Computed values

r²SCAN-L run on La2HfRh4Ge3 in P-4m2, No. 115 (remark: doubtful: it includes the strain energy of another functional's geometry) finished: formation energy = -0.9 eV/atom
HSE06 run on In5AlP3Sb3 in Amm2, No. 38 finished: volume per atom = 24 A^3/atom
PBEsol+SOC run on MgNa2SnSe4 in I-4, on the lattice of MgAg2SnSe4 finished: m_e* = 0.26 m_0
HLE17 run on ordered Mg0.25Cd0.75Se0.25Te0.75 in Cm, No. 8 finished: reciprocal of the direction-averaged inverse hole effective mass = 0.419 m_0
GFN1-xTB (tight binding) run on ordered ZrS0.5Se1.5 in Pmm2, No. 25 (remark: doubtful: it relaxed to a cell whose proportions differ from the given one's by over 8%; without LO-TO splitting) finished: highest phonon wavenumber at q = 0 (without LO–TO splitting) = 337 cm-1
r²SCAN run on PdSe in P63/mmc (remark: doubtful) finished: Fermi velocity averaged over the Fermi surface = 4.598 10⁵ m/s
HSE06+D3 run on CO2 phase III finished: relative energy E_rel (reference: P42/mnm structure) = 0.30 meV/atom
r²SCAN+D3(BJ) run on CClN in I4mm, No. 107, at 1.5 GPa finished: volume per atom = 20 A^3/atom [experiment: CClN (Pmmn) at ambient pressure: volume 21.63 Å³/atom (diffraction)]
GFN1-xTB (tight binding) run on ZrNb3Se8 in R-3m, No. 166, -1.2% biaxial strain in the (0001) plane (remark: doubtful: it relaxed to a cell whose proportions differ from the given one's by over 8%) finished: volume per atom = 19 A^3/atom
PET-OMat-S (machine-learned potential) run on Sc4Ag2MgAl in R-3m, No. 166 finished: arithmetic mean of the Voigt and Reuss shear moduli = 25.64 GPa, Hill-averaged Young's modulus = 68.36 GPa, elastic modulus C11 = 122.4 GPa, elastic modulus C12 = 48.99 GPa, elastic modulus C13 = 34.51 GPa, elastic modulus C33 = 133.2 GPa
mBEEF run on Nb7Ru in Im-3m, No. 229, +4.5% uniaxial strain along [001], other dimensions held finished: computed bandgap = 0.0 eV
GGA-PBEsol run on LiZrPt2 in P4/mmm, on the lattice of LiNbPt2 (remark: doubtful) finished: Fermi velocity averaged over the Fermi surface = 5.846 10⁵ m/s, elastic modulus C33 = 240.4 GPa
GGA-PBEsol run on MgCdZnHgS4 in Pmm2, on the lattice of MgCdZnHgSe4 finished: θ_D from elastic constants = 249.6 K
evGW0@r²SCAN run on HfZr2GeO8 in I4/mmm finished: reflectance at 589 nm = 17.65 %, real refractive index (589 nm) = 2.447, optical constant k at λ = 589 nm = 0.056, real refractive index (193 nm) = 2.687, optical constant k at λ = 193 nm = 0.649
PET-OMAD-S (machine-learned potential) run on GaB4AsSb4 in R3m, No. 160 finished: arithmetic mean of the Voigt and Reuss shear moduli = 59.89 GPa, Hill-averaged Young's modulus = 147.8 GPa, elastic modulus C11 = 178.8 GPa, elastic modulus C12 = 54.83 GPa, elastic modulus C13 = 40.56 GPa, elastic modulus C33 = 204.2 GPa
rigid-ion Morse (force field) run on ZnGeO3 in Amm2, No. 38 finished: volume per atom = 14 A^3/atom
LDA run on GeSi5 in P3m1, No. 156, +1.2% uniaxial strain along [11-20] finished: energy relative to the unstrained structure = 1.471 meV/atom, uniaxial stress (+ tensile, − compressive) = 1.949 GPa
B1WC run on ordered In0.125Al0.875As in Pmm2, No. 25 finished: computed bandgap = 2.1 eV
LDA run on Mg6ZnGa2 in P-62m, No. 189 (remark: doubtful: it includes the strain energy of another functional's geometry) finished: formation energy = -0.1 eV/atom
HSE06+D3 run on C5FeO5 in C2/c, No. 15, at 1.5 GPa finished: volume per atom = 14 A^3/atom [experiment: C5FeO5 (C2/c) at ambient pressure: volume 16.01 Å³/atom (diffraction)]
TM run on Sr2LaRuO6 in P-1 finished: photon energy at which the absorption coefficient reaches 10 μm⁻¹ = 2.148 eV, reflectance at 589 nm = 25.82 %, real refractive index (589 nm) = 3.000, optical constant k at λ = 589 nm = 0.421, real refractive index (193 nm) = 2.305, optical constant k at λ = 193 nm = 1.315
SevenNet-0 (machine-learned potential) run on Ti6O in P-31c, No. 163, +1% biaxial strain in the (0001) plane finished: volume per atom = 15 A^3/atom [experiment: unstrained Ti6O (P-31c): volume 15.49 Å³/atom (diffraction)]
WC run on ordered TiMo0.5W0.5Ag3Al3 in Fmmm, No. 69 finished: computed bandgap = 0.0 eV
PET-OMat-S (machine-learned potential) run on Pd9NiCu2 in P4/mmm finished: softest optical mode frequency at q = 0 (negative if unstable) = 69.71 cm-1
r²SCAN run on Li2SrPH in Cmcm, No. 63 finished: a-axis length = 4.119 angstrom, b-axis lattice constant = 10.95 angstrom, c-axis lattice parameter = 7.159 angstrom, calculated density = 2.744 g/cm3, mean nearest-neighbor separation = 2.218 angstrom
EAM (force field) run on Ta3FeNi in Cmme, No. 67 finished: volume per atom = 15 A^3/atom
SevenNet-l3i5 (machine-learned potential) run on DyCu2Si2 in I4/mmm finished: volume per atom = 16 A^3/atom
r²SCAN run on high quartz (SiO2), +0.8% uniaxial strain along [0001] finished: m_e* = 0.52 m_0 [experiment: SiO2 (amorphous): electron mass 0.5 m_e (film, tunnelling effective mass, thermally grown thin oxide, Fowler-Nordheim tunnelling)]
r²SCAN run on SrSnS3 in Pm-3m, No. 221, at 12 GPa finished: near-Fermi-level density of states (DOS, window half-width ≈ 0.2 eV) = 0.298 states/eV per atom, arithmetic mean of the Voigt and Reuss shear moduli = 47.97 GPa, Hill-averaged Young's modulus = 126.6 GPa, elastic modulus C11 = 222.6 GPa, elastic modulus C12 = 63.88 GPa, elastic modulus C44 = 33.83 GPa
rev-vdW-DF2 run on InSeBr in P21/m, No. 11 finished: B_0 = 23 GPa
GGA-PBEsol run on RbAuF6 in R-3, No. 148 finished: B_0 = 15 GPa
AM05 run on defect chalcopyrite HgGa2Se4 in I-4, No. 82, +1% uniaxial strain along [001] finished: reciprocal of the direction-averaged inverse hole effective mass = 0.244 m_0